{"compound": "Pb5CdSeTe5", "space_group": "P3m1", "method": "LAK", "calculated Eg^dir [eV]": 1.283}
{"compound": "magnesium germanium arsenide (MgGeAs₂)", "space_group": "No. 122", "system": "at 0.5 GPa", "method": "DFT (PBEsol)", "hole effective mass (harmonic mean over directions) [mₑ]": 0.139}
{"compound": "6H-zinc sulfide", "system": "+3% [112̄0] uniaxial strain, lateral dimensions fixed", "method": "r2SCAN meta-GGA", "calculated band gap [eV]": 2.57, "experiment": "unstrained ZnS (6H, P63mc): band gap 3.84 eV"}
{"compound": "CuFeP₂Sr₂", "space_group": "No. 187", "method": "r2SCAN+SOC", "remark": "not the ground state", "density of states within about 0.2 eV of the Fermi energy [states/eV per atom]": 0.610, "highest spin moment of any atom [μB]": 2.948, "largest single-atom μ_orb (magnitude) [μB]": 0.057}
{"compound": "scheelite-type LuVO4", "space_group": "I41/a", "system": "+3% uniaxial strain along [110]", "method": "PET-MAD-S 1.6 (machine-learned potential)", "atomic volume [Å³/atom]": 11.4, "experiment": "unstrained LuVO4 (I41/amd): volume 12.80 Å³/atom (298 K, diffraction)"}
{"compound": "Al₃Cr", "space_group": "No. 139", "system": "-2% [001] uniaxial strain", "method": "DFT-LDA", "remark": "not the ground state", "density of states within about 0.2 eV of the Fermi energy [states/eV per atom]": 0.626, "spin polarization near the Fermi level [%]": 29.74, "highest spin moment of any atom [μB]": 1.700, "MAE per atom (> 0 for easy axis) [meV per atom]": 0.012, "magnetocrystalline anisotropy energy per unit volume (positive values favor an easy axis) [MJ/m³]": 0.141, "orbital magnetic moment of the most magnetic element [μB]": 0.003}
{"compound": "IrPdPt₂Si₄", "space_group": "No. 6", "method": "r2SCAN meta-GGA", "atomic volume [Å³/atom]": 14.8}
{"compound": "CrNa₃O₄", "space_group": "No. 121", "method": "r2SCAN meta-GGA", "net magnetic moment μ [μB per atom]": 0.12}
{"compound": "Cd₂MgSe₅Sn₂", "space_group": "No. 166", "system": "R3̄m ordered phase, 20% dissimilar pairs", "method": "r2SCAN meta-GGA", "density of states within about 0.4 eV of the Fermi energy [states/eV per atom]": 0.051, "energy relative to the R3m ordering with 20% unlike pairs [meV per atom]": 0.077}
{"compound": "silver tricyanomethanide (AgC₄N₃)", "space_group": "No. 46", "system": "(010) in-plane biaxial strain of +0.8%", "method": "MACE-MPA-0+D3(BJ) (machine-learned potential)", "total energy per atom referenced to zero strain [meV per atom]": 0.628, "average in-plane stress (σxx + σyy)/2 (tensile > 0) [GPa]": 0.841}
{"compound": "AlIn₅P₃Sb₃", "space_group": "No. 38", "method": "DFT (PBEsol)", "Debye temperature from elastic constants [K]": 217.4}
{"compound": "europium(III) oxide (Eu₂O₃)", "space_group": "No. 164", "system": "cell parameters taken from Lu₂O₃", "method": "HSE06 hybrid DFT", "net magnetic moment μ [μB per atom]": 2.40}
{"compound": "Fe8Au", "space_group": "Immm", "system": "spins alternating (001) planes", "method": "DFT (PBEsol)", "calculated band gap [eV]": 0.00}
{"compound": "AlCuMg₂S₄", "space_group": "No. 121", "method": "r2SCAN meta-GGA", "density ρ [g/cc]": 2.720, "nearest-neighbor distance averaged over all atoms [Å]": 2.316, "unit-cell parameter a [Å]": 5.472, "lattice constant c [Å]": 10.90, "average of the 4 shortest interatomic distances from the Al site [Å]": 2.264}
{"compound": "Mo₂NbSe₄Te₂", "space_group": "No. 187", "system": "-0.8% [112̄0] uniaxial strain", "method": "HSE06+D3(BJ)", "net magnetic moment μ [μB per atom]": 0.09}
{"compound": "Ag4Hg2Sn2SeS3Te4", "space_group": "Cm", "system": "at 2 GPa", "method": "HSE06 hybrid DFT", "calculated Eg^dir [eV]": 0.797}
{"compound": "AlGaNb2O8", "space_group": "Cm", "system": "+1% uniaxial strain along [001]", "method": "GW (G0W0@r2SCAN)", "calculated band gap [eV]": 5.48}
{"compound": "Cs₃GaO₆Tl₂", "space_group": "No. 12", "system": "(010) in-plane biaxial strain of +0.75%", "method": "HSE06 hybrid DFT", "unit-cell parameter a [Å]": 5.962, "unit-cell parameter b [Å]": 10.20, "lattice constant c [Å]": 6.996, "density ρ [g/cc]": 7.921, "nearest-neighbor distance averaged over all atoms [Å]": 2.352, "minimum distance from Cs to its nearest neighbors [Å]": 2.954}
{"compound": "TiSi2O6", "space_group": "C2", "system": "+3.6% uniaxial strain along [010]", "method": "DFT-LDA", "remark": "doubtful", "CBM effective mass [mₑ]": 5.13}
{"compound": "GePtV", "space_group": "No. 11", "method": "r2SCAN+SOC", "density of states within about 0.2 eV of the Fermi energy [states/eV per atom]": 0.498}
{"compound": "H₆MgSn", "space_group": "No. 148", "method": "r2SCAN meta-GGA", "C13 [GPa]": 15.10, "C33 [GPa]": 69.52, "C44 [GPa]": 33.89, "longitudinal wave speed cL in a polycrystal [km s⁻¹]": 4.444, "transverse elastic wave velocity in the polycrystal [km s⁻¹]": 2.985, "Debye temperature from elastic constants [K]": 439.2}
{"compound": "AuTa₄", "space_group": "No. 69", "method": "MACE-MPA-0 (machine-learned potential)", "atomic volume [Å³/atom]": 18.2}
{"compound": "Hf₄Ni₃", "space_group": "No. 191", "method": "PBEsol+DMFT", "largest screened d-shell local moment in the paramagnetic phase [μB]": 0.045, "highest instantaneous on-site magnetic moment of the d electrons [μB]": 1.052, "QP mass enhancement": 1.101}
{"compound": "F₅GaZn", "space_group": "No. 71", "system": "+1.5% [100] uniaxial strain", "method": "r2SCAN meta-GGA", "remark": "doubtful: two programs disagree under PBEsol", "total energy per atom referenced to zero strain [meV per atom]": 1.594}